Calculated properties

Pb2SnS3 (lead tin sulfide) in Imm2 / HSE06 / computed energy gap 0.15 eV
LuBrI2 in P21/m, -0.75% equibiaxial strain in (010) / r²SCAN0 / computed energy gap 4.43 eV
CaMgK2I6 (calcium magnesium potassium iodide) in Pm, keeping the CaMgTl2I6 lattice / HSE06 / computed energy gap 3.92 eV
β-NaFeO2-type magnesium silicon nitride / r²SCANh / computed energy gap 5.50 eV [measured: band gap = 5.6 eV (X-ray emission and absorption)]
CsRbLiRhBr6 in P3m1, +3% equibiaxial strain in (11-20) / mBEEF / computed energy gap 2.15 eV
Al5PAsSb3 in Imm2 / GW (G0W0 from PBEsol) / computed energy gap 1.56 eV
Lu2AgP2O in C2/m / r2SCAN (remark: doubtful: the gap is so narrow that the bands may be crossed or inverted) / computed energy gap 0.09 eV
intermetallic Mg6Ag2Pd in P-3m1 / rMS-RPBEl / computed energy gap 0.00 eV
O1-NiO2 in P-3m1, +0.75% uniaxial strain along [1-100] / DSH / computed energy gap 2.46 eV
Gd2Si2O7 in C2/m, at 20 GPa / BEEF-vdW / computed energy gap 3.60 eV
ScGa2AlN4 (scandium gallium aluminum nitride) in Pmm2, uniaxial strain ε = +1% along [100] / TPSS / computed energy gap 2.43 eV
Cu2TlAlSe3S in P1 / GW (G0W0 from r²SCAN) / computed energy gap 0.28 eV
HfZrS4 (hafnium zirconium sulfide) in C2/c / DD-RSH-CAM / computed energy gap 1.89 eV
RbTlBa2Br6 (rubidium thallium barium bromide) in R3, keeping the KTlBa2Br6 lattice / WC / computed energy gap 4.45 eV
intermetallic CaLaIr in P3m1, keeping the SrLaIr lattice / HSE06 / computed energy gap 0.00 eV
lutetium niobate in Cmcm / HSE06 / computed energy gap 5.84 eV
intermetallic SrAlPt2Ga4 in Amm2 / WC / computed energy gap 0.00 eV
Hf2O (hafnium oxide) in P-3m1 / WC / computed energy gap 0.00 eV
Ge2TeS2 in Cc / DD-RSH-CAM / computed energy gap 1.89 eV
zinc blende cadmium selenide in F-43m, uniaxial strain ε = -1.5% along [111] / HSE06 / computed energy gap 1.46 eV [measured: unstrained CdSe (sphalerite, F-43m): band gap = 1.7 eV (300 K, direct)]
Cs2Li4BrCl5 in I-42m / PBEsol / computed energy gap 5.33 eV
MgCd2AsClI2 in Pm / DD-r²SCANH+SOC / computed energy gap 2.57 eV
SnCdHgZnS4 in Pm / GW (G0W0 from r²SCAN) / computed energy gap 2.45 eV
magnesium telluride in P4/nmm / PBEsol / computed energy gap 1.92 eV [measured: MgTe (phase not stated): band gap = 3.49 eV]
InGa2N2As in P3m1, at a pressure of 10 GPa / HSE06 / computed energy gap 0.00 eV
Ta3NbTi2C6 (tantalum niobium titanium carbide) in P3m1 / r2SCAN / computed energy gap 0.00 eV
HgGaBr4 (mercury gallium bromide) in P-1, at a pressure of 4.5 GPa / GW (G0W0 from r²SCAN) / computed energy gap 4.04 eV
Be2ZnSSe2 in Cmc21 / HSE06 / computed energy gap 4.19 eV
Hf2TiC2 (hafnium titanium carbide) in R-3m / HSE06 / computed energy gap 0.00 eV
MgZnSe2 in P-4m2, +0.75% shear strain between [100] and [001] / PBEsol+D3(BJ) / computed energy gap 2.00 eV
Zr2RuVN4 (zirconium ruthenium vanadium nitride) in P3m1, keeping the Zr2NbVN4 lattice / HSE06 / computed energy gap 0.00 eV
Ga2SeTe2 in Cc, -0.5% biaxial strain in the (010) plane / TASK / computed energy gap 2.10 eV [measured: unstrained Ga2SeTe2 (defect zincblende with ordered vacancy planes, F-43m): band gap = 1.22 eV (optical transmission and reflectance)]